Simulation summary

Dion–Jacobson layered perovskite RbCa₂Ta₃O₁₀ was studied in hybrid DFT (HSE06), where its formation enthalpy equals -2.97 eV/atom.
PaPtSn (space group F-43m) was studied in DFT-PBEsol, where its average linear CTE at 300 K from full quasi-harmonic PBEsol calculations equals 7.9 ppm/°C and its magnitude ratio of negative to positive mode contributions to the CTE at 300 K (PBEsol) equals 0.0 %.
Within Boltzmann equation in PET-MAD, on a structure that the potential relaxed and DFT didn't, CuGaGeS₄ (space group I4̄) (temperature: 300) is found to have a relative weight of the Wigner coherence term in κ_lat at 300 K (BTE with an ML interatomic potential) of 1 %, a relative contribution of four-phonon processes to the scattering of heat-carrying modes at 300 K, from the Boltzmann transport equation with a machine-learned potential of 10 % and a κ-weighted median phonon MFP (MLIP, BTE, 300 K) of 98.2 nm.
NaSrCu₂P₂ (space group P6̄m2) was studied in DFT (r2SCAN), where its net magnetization equals 0.00 μB per atom.
Within DFT (r2SCAN), Pd4GaAl5 (space group P-3m1) is found to have a mass per unit volume of 6.56 g/cm3, an energy relative to the most stable decomposition products of 16 meV atom⁻¹, a cohesive energy (E_coh) of 4.48 eV/atom and a DOS at EF of 0.22 per eV per atom.
ζ-V₂O₅ was studied in r2SCAN+rVV10, where its volume equals 12.2 Å3/atom. Experiment gives V2O5 (Pmmn) a volume of 12.80 Å³/atom (292 K, diffraction).
KInI₂Br₂ (space group Cc) was studied in r2SCAN+rVV10, where its formation enthalpy equals -1.15 eV/atom.
LuPaO₄ (space group P4/mmm) was studied in DFT (r2SCAN), where its formation enthalpy equals -3.98 eV/atom.
Within PET-MAD, by classical dynamics at 300 K, LuIrSi (space group Pnma) (temperature: 1200) is found to have a coefficient of linear thermal expansion (CLTE) at 300 K from MD simulations using a universal machine-learning potential of 10.0 ppm/°C.
Within isotropic Eliashberg theory in PBEsol, PaN₂ (space group Fm3̄m) is found to have a Tc (isotropic Migdal–Eliashberg) of 1.0 K.
Within hybrid DFT (HSE06), CaZrF₆ (space group P2₁/m) is found to have a calculated E_gap of 8.38 eV.
Within r2SCAN+rVV10, from the optical spectrum, Hg₇Sb₂ (space group R3̄) is found to have a free-carrier plasma frequency ωp of 1.96 eV.
Within DFT (r2SCAN), Y₄NbTe₅ (space group I4/m) (wavelength: 633, thickness: 10) is found to have a smallest principal plasma frequency ħω_p of 2.82 eV, a middle principal plasma frequency normalised by the highest of 0.60, an optical reflectivity at a wavelength of 633 nm of 47 %, a LSPR quality factor −ε′/ε″ (λ = 633 nm) of 0.45, a L* of 64 and a colour coordinate a* of 13.
CdSbSe₂I (space group R3m) was studied in DFT (r2SCAN), where its net magnetization equals 0.00 μB per atom.
TlLaCd₂Se₄ (space group R3̄m) was studied in r2SCAN+rVV10, where its mass per unit volume equals 6.08 g/cm3 and its cohesive energy (E_coh) equals 3.65 eV/atom.
LaPaO₄ (space group I4₁/amd) was studied in DFT (r2SCAN), where its electronic dielectric constant equals 5.17, its frequency of the lowest Γ-point optical mode equals 73 cm⁻¹, its ω_max(Γ) with LO–TO splitting equals 624 cm⁻¹ and its average frequency ω_avg of the polar lattice vibrations equals 221 cm⁻¹.
SrRh2Be4P2 (space group P4/mmm) (element: Rh) was studied in DFT (r2SCAN), where its average Rh 3d5/2 screening shift equals 0.48 eV.
Within DFT (r2SCAN), NbNi₅Ga₄ (space group P3̄m1) is found to have a volume of 12.5 Å3/atom.
Within DFT (r2SCAN), chalcopyrite AgAlS2 (space group I-42d) is found to have a clamped-ion permittivity ε∞ computed with the r2SCAN functional of 5.33.
NaIn(CO3)2 (space group R-3) was studied in hybrid DFT (HSE06), where its calculated E_gap equals 5.44 eV.
Within r2SCAN+U, Li₂MnO₃ (space group Immm) is found to have a volume of 8.0 Å3/atom. As measured, Li2MnO3 (C2/m) has a volume of 8.32 Å³/atom (diffraction).
AgTi₂(AsO₄)₃ (space group R3̄c) was studied in an independent-particle absorption spectrum (r2SCAN, shifted to HSE06's gap), where its birefringence value (Δn) at λ = 589 nm equals 0.047, its refractive index n (λ = 589 nm) equals 1.94 and its calculated optical absorption edge minus bandgap equals 0.06 eV.
Ba₂Pd₄Sb₂Te (space group P3̄m1) was studied in DFT (r2SCAN), where its spectrally averaged (700–1350 nm) volume-normalised absorption of a small nanosphere in water equals 9.4 μm² per μm³ and its spectrally averaged (400–700 nm) volume-normalised absorption of a small nanosphere in water equals 24.2 μm² per μm³.
YMgCd₂ (space group Fm3̄m) was studied in DFT (r2SCAN), where its r2SCAN square-wire resistivity ρ (w = 8 nm, T = 300 K) equals 22.8 μΩ cm.